9R-barium ruthenate was studied in RPBE (remark: without LO-TO splitting), where its highest optical phonon frequency at Γ equals 604 1/cm. Experiment gives BaRuO3 (R-3m) a highest zone-centre phonon of 625 cm⁻¹ (9-layer polytype, single crystal, 300 K, Raman scattering).

Within BEEF-vdW, CaMn2O4 marokite is found to have a unit-cell parameter a of 3.252 Å, a unit-cell edge length b of 10.146 Å and a unit-cell parameter c of 9.757 Å. In experiments on it, a = 3.159, b = 9.996, c = 9.678 Å (300 K, diffraction, on the paper's own axes).

Within HSE06, KTaO3 [Pm-3m] is found to have a computed Eg^dir of 4.24 eV. In experiments on it, the smallest direct gap is 4.35 eV (single crystal, spectroscopic ellipsometry).

UB4 [P4/mbm] was studied in PBE, where its average volume per atom equals 9.8 Å3/atom. As measured, UB4 (P4/mbm) has a volume of 9.97 Å³/atom (diffraction).

Within optB88-vdW, ThMn12-type titanium beryllide is found to have an E_f of -0.15 eV/atom.

Ti3O5(OH)2 (hydrogen trititanate) [#12] was studied in LDA, where its average volume per atom equals 10.9 Å3/atom. Measurements on Ti3O5(OH)2 (C2/m) find a volume of 11.31 Å³/atom (300 K, diffraction).

LaSbS2Br2 [P21/c] was studied in PBE, where its computed Eg^dir equals 2.22 eV.

monticellite (calcium magnesium orthosilicate) [#62] was studied in HSE06, where its compression modulus equals 108 GPa. As measured, it has a bulk modulus of 113 GPa (olivine, single crystal, 300 K, isothermal, K' fixed at 4, natural sample with minor Fe, high-pressure X-ray diffraction).

Ti3SiC2 (titanium silicon carbide) [#194] was studied in MS2, where its compression modulus equals 197 GPa. In experiments on it, the bulk modulus is 206 GPa (MAX phase).

monoclinic gallium telluride was studied in PBE, where its E_f equals -0.37 eV/atom. Experiment gives GaTe (C2/m) a formation enthalpy of -78 kJ/mol (298 K, calorimetry).

Within LDA, K3SmGa3B12S12I [#182] is found to have an E_f of -0.83 eV/atom.

Within BLYP, AlV4S8 [F-43m] is found to have a computed energy band gap of 0.00 eV.